Calculated properties

* B₄N₃P (R3̄m): PBE+D3(BJ) mean atomic volume 11 Å³ per atom
* ordered Mo₀.₅W₀.₅Se₃ (P4cc): PBE+D3(BJ) mean atomic volume 28 Å³ per atom
* K₂Se₃ (Cmc2₁): DFT-PBEsol mean atomic volume 29 Å³ per atom [experiment: volume 30.89 Å³/atom (diffraction)]
* Zn₃Ag (P6̄m2): MACE-MPA-0 (machine-learned potential) mean atomic volume 16 Å³ per atom
* AlIn3N2P2 (Cm): DFT-PBE mean atomic volume 19 Å³ per atom
* Al₆P₅Sb (Pmm2): DFT-PBE mean atomic volume 22 Å³ per atom
* NiSn (Pnma): r²SCAN+rVV10 mean atomic volume 16 Å³ per atom [experiment: NiSn (P63/mmc): volume 18.18 Å³/atom (diffraction)]
* Ga₃InP₂As₂ (P1): GFN1-xTB (tight binding) mean atomic volume 24 Å³ per atom
* BiSbSeTe₂ (R3m): PBE+D3(BJ) mean atomic volume 30 Å³ per atom
* Li₃SbO₄ (I4/mmm): DFT-r2SCAN mean atomic volume 9 Å³ per atom [experiment: Li3SbO4 (P2/c): volume 9.49 Å³/atom (293 K, diffraction)]
* Ta₂Se₅ (C2/m): vdW-DF-cx mean atomic volume 22 Å³ per atom
* TiGeSi (F222): DFT-PBEsol mean atomic volume 15 Å³ per atom
* InAlPSb (Cm): DFT-PBE mean atomic volume 28 Å³ per atom
* CaWO4 (I41/amd): PBEsol+U mean atomic volume 15 Å³ per atom [experiment: CaWO4 (I41/a): volume 13.03 Å³/atom (diffraction)]
* In₂AgRbBr₈ (P1̄): DFT-r2SCAN mean atomic volume 32 Å³ per atom
* Ru₂VTa (P4/mmm): DFT-PBEsol mean atomic volume 14 Å³ per atom
* ordered Sn₀.₇₅Si₀.₂₅ (P4̄m2): PET-MAD-S 1.6 (machine-learned potential) mean atomic volume 31 Å³ per atom
* SbAsI₆ (R3): PBE+D3(BJ) mean atomic volume 38 Å³ per atom
* MoTiHf₂Si₈ (P2): DFT-PBE mean atomic volume 15 Å³ per atom
* MnSb₄ (P1̄): DFT-PBEsol mean atomic volume 26 Å³ per atom
* cubic perovskite NbSrO₃ (Pm3̄m): MACE-MPA-0 (machine-learned potential) mean atomic volume 14 Å³ per atom [experiment: NbSrO3 (Pnma): volume 13.07 Å³/atom (diffraction)]
* Co2GaSn (P4/mmm): SevenNet-0 (machine-learned potential) (remark: doubtful: it relaxed to a cell whose proportions differ from the given one's by over 8%) mean atomic volume 14 Å³ per atom
* SnSiO4 (C2): PBEsol+D3 (remark: doubtful: it relaxed to a cell whose proportions differ from the given one's by over 8%) mean atomic volume 16 Å³ per atom
* Zn₃Pb₂BaO₆ (C2): MACE-MPA-0 (machine-learned potential) mean atomic volume 17 Å³ per atom
* InMg₄Sb (R3̄m): DFT-PBEsol mean atomic volume 26 Å³ per atom
* trigonal Te: DFT-PBEsol mean atomic volume 33 Å³ per atom [experiment: volume 33.77 Å³/atom (diffraction)]
* Sb4SeS3I4 (Pm): PBE+D3(BJ) mean atomic volume 29 Å³ per atom
* Hf2S2TeSe (Pm): PBE+D3(BJ) mean atomic volume 25 Å³ per atom
* Ga₄CdZnO₈ (F4̄3m): GFN1-xTB (tight binding) mean atomic volume 12 Å³ per atom
* H₄MnO₂Cl₂ (C2/m): DFT-PBEsol (remark: not the ground state) mean atomic volume 13 Å³ per atom [experiment: volume 13.22 Å³/atom (diffraction)]
* Bi₂Ca (Cmcm): AM05 mean atomic volume 31 Å³ per atom [experiment: volume 30.82 Å³/atom (diffraction)]
* TaP (P6̄m2): DFT-r2SCAN mean atomic volume 16 Å³ per atom